1. RbAu5 [P6/mmm]: r2SCAN meta-GGA net magnetic moment 0.00 μB per atom
2. Ti4WC5 [I4/m]: isotropic Eliashberg theory in r2SCAN superconducting temperature by isotropic Eliashberg theory in r2SCAN 2.9 K
3. WMo2MnB4 [Imm2]: r2SCAN meta-GGA net magnetic moment 0.00 μB per atom
4. half-Heusler YNiBi [F-43m]: r2SCAN meta-GGA volume 22.4 Å³ per atom
5. CuHgSeCl [Pbam]: r2SCAN+rVV10 density 6.72 g/cm³, energy above competing phases 9 meV/atom, cohesive energy 2.68 eV/atom [experiment: CuHgSeCl (orthorhombic): density = 6.71 g/cm³]
6. ordered Mg0.6Hg0.4Se [I-4m2]: ensemble Monte Carlo (on r2SCAN's valleys corrected by HSE06) mean velocity of electrons over their first 50 nm at 100 kV/cm 2.42 10⁷ cm/s, drift velocity of electrons at 100 kV/cm 1.18 10⁷ cm/s
7. KSb2Se4 [P-1]: Boltzmann equation in r2SCAN+rVV10 share of the lattice thermal conductivity that is tunnelling between modes at 300 K by the Boltzmann equation in r2SCAN 27.56 %, ratio of the best direction's lattice thermal conductivity to the worst's at 300 K by the Boltzmann equation in r2SCAN 2.08, lattice thermal conductivity in its worst direction at 300 K by the Boltzmann equation in r2SCAN 0.40 W/(m K), mean width of the phonons, as a share of their frequency, at 300 K by the Boltzmann equation in r2SCAN 4.96 %, mean lattice thermal conductivity at 300 K by the Boltzmann equation in r2SCAN 0.63 W/(m K)
8. Zr4C3N [R-3m]: r2SCAN meta-GGA net magnetic moment 0.00 μB per atom
9. Bi12RuO20 [I23], (211) surface: r2SCAN meta-GGA (remark: perhaps lowered by a distortion) surface energy 0.49 J/m²
10. Ag2VO2(PO4) [C2/m]: r2SCAN+rVV10 volume 11.9 Å³ per atom [experiment: volume = 12.33 Å³/atom (diffraction)]
11. AuGe [P6_3/mmc]: r2SCAN meta-GGA shear modulus 20 GPa, Young's modulus 55 GPa
12. Ag2MgSiS4 [Pc]: r2SCAN+rVV10 calculated band gap 2.44 eV
13. Ca2V3O8 [C2/m]: HSE06 hybrid DFT (remark: with a line 92% as strong at 204 cm⁻¹) frequency of the strongest infrared line in HSE06 569 cm⁻¹
14. Sr2BiScO6 [P2_1/c]: derived from AMSET without the carriers' screening of phonons (r2SCAN's bands fitted to HSE06's, with spin-orbit coupling), and from the phonons' Boltzmann equation (r2SCAN+rVV10) peak figure of merit with electrons at 300 K for the calculated lattice 0.0218
15. PdP2O6 [Pmna]: r2SCAN+rVV10 net magnetic moment 0.00 μB per atom
16. SrPdAu4 [P-6m2], (30-31) surface: r2SCAN meta-GGA surface energy 0.99 J/m²